DFT results

Within vdW-DF3-opt2, alunite (KAl3(SO4)2(OH)6) is found to have a ΔE_f of -1.97 eV/atom. When it is measured, the formation enthalpy is -5169.7 kJ/mol (298.15 K).
Within HSE06+D3, rock-salt NdN is found to have a cell volume per atom of 16.5 Å3/atom. As measured, it has a volume of 17.18 Å³/atom (diffraction).
EuZn2P2 in P-3m1 was studied in vdW-DF-cx, where its ΔE_f equals -0.77 eV/atom.
defect stannite HgIn2Te4 was studied in optB86b-vdW, where its ΔE_f equals -0.24 eV/atom.
Within revTPSS, rutile CrO2 in P42/mnm is found to have a cell volume per atom of 9.5 Å3/atom. In experiments on CrO2 (P42/mnm), the volume is 9.50 Å³/atom (diffraction).
Within r²SCANh, K3GdF6 in P21/c is found to have a lattice constant a of 6.333 angstrom, a length of lattice vector b of 6.607 angstrom, a c-axis length of 10.869 angstrom and an angle between the a and c axes of 124.02 °. As measured, K3GdF6 (P21/c) has a = 6.376, b = 6.592 Å (single crystal, single-crystal X-ray diffraction, on the paper's own axes).
Within r²SCAN, CoBr2 in P-3m1 is found to have a ΔE_f of -0.65 eV/atom. In experiments on it, the formation enthalpy is -55 kcal/mol (298 K).
Within r²SCAN, cubic perovskite KNiF3 is found to have a lattice constant a of 4.008 angstrom. In experiments on KNiF3 (Pm-3m), a = 4.018 Å (cubic perovskite).
Within r²SCAN+rVV10, Tl2TeBr6 in #128 is found to have a cohesive energy (E_c) of 2.47 eV/atom.
Within r²SCAN+D3, CsYZnSe3 in #63 is found to have a lattice constant a of 4.128 angstrom, a length of lattice vector b of 15.830 angstrom and a c-axis length of 10.908 angstrom. Experiment gives it a = 4.141, b = 15.815, c = 10.928 Å (153 K, diffraction, on the paper's own axes).
Within BEEF-vdW, LaSbS2Br2 in #14 is found to have a cell volume per atom of 31.1 Å3/atom. In the lab, LaSbS2Br2 (P21/c) shows a volume of 28.48 Å³/atom (diffraction).
Within HSE06+D3, MoI2 in Cmce is found to have a theoretical direct gap E_g^dir of 2.53 eV.
Within RPBE, monoclinic Li2ZrO3 in #15 is found to have a lattice constant a of 5.584 angstrom, a length of lattice vector b of 9.125 angstrom, a c-axis length of 5.539 angstrom and an angle between the a and c axes of 113.88 °. In experiments on it, a = 5.427, b = 9.031, c = 5.423 Å (powder X-ray diffraction, on the paper's own axes).
B20 RuGe in P213 was studied in AM05, where its ΔE_f equals -0.32 eV/atom.
Within PBE, YNiGe3 in #65 is found to have a ΔE_f of -0.58 eV/atom.
rock-salt NiO was studied in optB86b-vdW, where its ΔE_f equals -0.76 eV/atom. As measured, it has a formation enthalpy of -244 kJ/mol (298 K).
scheelite-type BaMoO4 in I41/a was studied in HSE06+D3, where its ε_inf equals 3.28.
Within revPBE, YAlO3 in Pnma is found to have a G_iso of 107 GPa, an E (polycrystalline average) of 269 GPa, an isotropic Poisson ratio ν of 0.252, an elastic stiffness constant C11 of 285 GPa, an elastic stiffness constant C12 of 123 GPa and an elastic stiffness constant C13 of 109 GPa.
stephanite (Ag5SbS4) was studied in r²SCANh, where its ΔE_f equals -0.21 eV/atom.
Within r²SCAN+rVV10, LuSi in #63 is found to have a cell volume per atom of 19.6 Å3/atom.
Sc5Ge3 in #193 was studied in HSE06, where its lattice constant a equals 7.932 angstrom and its c-axis length equals 5.896 angstrom. In experiments on it, a = 7.939, c = 5.883 Å (Mn5Si3 type, x-ray diffraction).
Within r²SCAN+D3, MnGa4 in #229 is found to have a ΔE_f of -0.15 eV/atom.
rock-salt HfN in #225 was studied in rev-vdW-DF2, where its longitudinal sound velocity equals 5.99 km/s, its shear-wave speed equals 3.40 km/s and its Θ_D equals 490 K. As measured, it has a Debye temperature of 291 K (NaCl type, 298 K, diffraction, X-ray Debye-Waller factors).
alpha-Ti3AlC2 was studied in HSE06+D3, where its elastic stiffness constant C33 equals 370 GPa, its elastic stiffness constant C44 equals 158 GPa and its elastic stiffness constant C66 equals 175 GPa.
RbAuCl4 in #15 was studied in r²SCAN+D3, where its ΔE_f equals -1.18 eV/atom. Measurements on RbAuCl4 (C2/c) find a formation enthalpy of -614 kJ/mol, or -1.06 eV/atom (isoperibol solution calorimetry).
beta-MnS in F-43m was studied in RPBE (remark: without LO-TO splitting), where its top zone-centre optical mode equals 264 1/cm. Experiment gives MnS (rock salt, Fm-3m) a highest zone-centre phonon of 185 cm⁻¹ (infrared reflectance).
Within PBE, brucite Mg(OH)2 is found to have a cell volume per atom of 8.5 Å3/atom. As measured, Mg(OH)2 (P-3m1) has a volume of 8.20 Å³/atom (diffraction).
Within BEEF-vdW, Reuss's bound, as under hydrostatic pressure, rhombohedral Bi2Se3 in #166 is found to have a bulk elastic modulus of 12 GPa. In experiments on it, the bulk modulus is 32.9 GPa (powder, equation-of-state fit).
Within PBE, KIn(TeO3)2 in #62 is found to have a ΔE_f of -1.33 eV/atom.
Within HSE06, LiZnP in F-43m is found to have a cell volume per atom of 15.7 Å3/atom. In the lab, LiZnP (F-43m) shows a volume of 16.08 Å³/atom (diffraction).
Within LC-ωPBE, Ba3Zr2S7 in P42/mnm (on the r2SCAN+rVV10 structure) is found to have a theoretical direct gap E_g^dir of 6.25 eV. Experimentally, Ba3Zr2S7 (P42/mnm) has a band gap of 1.28 eV (single crystal, 295 K, photoluminescence peak).
Within PBEsol, InI in #63 (remark: of the electrons alone, at long wavelengths) is found to have an index of refraction of 3.34 and a birefringence of 0.348.